Calculated properties

Compound & Space group & System & measured & Method & Remark & Result \\
\hline
orthorhombic Na$_{4}$AgCl$_{5}$ & Immm, orthorhombic & -1.5% uniaxial strain along [010], other dimensions held & - & PBE & doubtful & orientationally averaged effective hole mass (harmonic average) 1.562 m_0 \\
hexagonal Al$_{2}$NP & P$\bar{6}$m2, hexagonal & - & - & LDA & - & orientationally averaged effective hole mass (harmonic average) 1.244 m_0 \\
wurtzite CuCl & P63mc & -0.8% uniaxial strain along [1-100] & unstrained CuCl (F-43m): hole mass = 2 m_e (experimental value from a literature table) & RPBE & - & orientationally averaged effective hole mass (harmonic average) 1.094 m_0; strain energy per atom 0.174 meV/atom; stress along the uniaxial loading direction (positive for tension) -0.232 GPa \\
diamond (C) & - & - & hole mass = 0.75 m_e (diamond, 298 K) & PBEsol & - & orientationally averaged effective hole mass (harmonic average) 0.341 m_0 \\